Calculations on Cu3SbTe4 in C2/m with HSE12 yield a volume per atom of 24.0 A^3/atom.
Calculations on C2CrTi in R3m with vdW-DF3-opt2 yield a volume per atom of 9.2 A^3/atom.
Calculations on Mo4Nb2W in R3m with PBEsol yield a volume per atom of 15.9 A^3/atom.
With HISS, we obtain for LaPd4Zn in Cmmm (-3% biaxial strain in the (100) plane) a volume per atom of 17.7 A^3/atom.
With r²SCAN+D3(BJ)-ATM, we obtain for Ca2ScAg3 in P4/mmm a volume per atom of 22.7 A^3/atom.
With PET-OMAD-S (machine-learned potential), we obtain for AuPt4 in R-3m a volume per atom of 15.4 A^3/atom.
Calculations on BaCdF2H2O2 in Pm with SevenNet-0 (machine-learned potential) yield a volume per atom of 14.8 A^3/atom.
Calculations on D1a Ni4W with HSE06 yield a volume per atom of 11.3 A^3/atom. As measured, it has a volume of 11.67 Å³/atom (diffraction).